Within WC, Sc3HfN4 in No. 221 (ε = +3% along [001], all other strain components zero) is found to have a computed band gap of 0.0 eV.
A sheet of MnI2 was studied in DFT-HSE06, where its computed band gap equals 3.5 eV.
Within HSE06+D3(BJ), a sheet of ScBiSe2Te is found to have a computed band gap of 1.2 eV.
CuBiSeO in No. 129 was studied in TPSS, where its computed band gap equals 0.3 eV. When CuBiSeO (P4/nmm) is measured, the band gap is 0.8 eV (ZrSiCuAs type, approximate).
Within HSE06@PBE, vacancy-ordered double perovskite cesium hexachlorostannate(IV) (P = 1 GPa) is found to have a computed band gap of 3.9 eV. Measurements on Cs2SnCl6 (Fm-3m) at ambient pressure find an optical gap of 4.39 eV (powder, UV-vis absorption edge).
zincblende zinc(II) sulfide (P = 3 GPa) was studied in HSE06@PBE, where its computed band gap equals 3.3 eV. In the lab, ZnS (zinc blende, F-43m) at ambient pressure shows a band gap of 3.68 eV (direct, bulk).
Within HSE06@PBE, Hf3S4Se2 in P-3m1 (P-3m1 order with 17% unlike pairs) is found to have a computed band gap of 0.9 eV.
Within GW (G₀W₀@PBE), stannous oxide in No. 31 (ε_biax = +1% in the (010) plane) is found to have a computed band gap of 2.0 eV. Measurements on unstrained SnO (P4/nmm) find a band gap of 0.7 eV (indirect, optical absorption).